crystal & space group & case & method & remark & theoretical band gap [eV] & measured \\
\hline
Ta2Se5 & Cmmm & - & HISS & - & 0.00 & - \\
Pd2AuAgSn & P3m1 & on the lattice of Pd2AuInSn & HSE06 hybrid DFT & - & 0.00 & - \\
PdCuSb2 & P-3m1 & on the lattice of PdAuSb2 & HSE06 hybrid DFT & - & 0.00 & - \\
PbAt2 & Cmc2_1 & - & HSE06 hybrid DFT & - & 2.10 & - \\
Ca2Au2PAs & P3m1 & at 4 GPa & MS1 & doubtful & 0.00 & - \\
Ga3Al3TeSe2S3 & P31m & +2% biaxial strain in the (0001) plane, other dimensions held & DSH+SOC & - & 2.43 & - \\
Cu2GeCl6 & R-3 & - & revPBE0 & - & 2.84 & - \\
BaSrCa2P2O & I4mm & +1% uniaxial strain along [001], other dimensions held & HSE06 hybrid DFT & - & 1.51 & - \\
Sc4InYN6 & C2/m & - & rev-vdW-DF2 & - & 0.78 & - \\
Rh2Cd3AuZn6 & I4mm & - & SOGGA & - & 0.00 & - \\
Na2BeS2 & Ibam & - & HSE06 hybrid DFT & - & 4.64 & - \\
TaPd2Al & P4/mmm & -1% biaxial strain in the (001) plane & HSE06 hybrid DFT & - & 0.00 & - \\
ZrTiAg2In2 & P-4m2 & - & PBEsol+DMFT & - & 0.00 & - \\
MgTa2O6 & C2/m & - & HSE12s+SOC & doubtful: the cells may differ in a second way, such as a distortion that only some of them made, so their differences needn't come from the stated change & 6.48 & MgTa2O6 (P42/mnm): optical gap 4.28 eV (at an unstated temperature, from the absorption edge in transmission, on a single crystal) \\
Sc2FeRuIn2 & Amm2 & +2.4% uniaxial strain along [100] & DFT-LDA & - & 0.00 & - \\
CaSeO4 & I4_1/a & - & PBE0 & - & 6.38 & - \\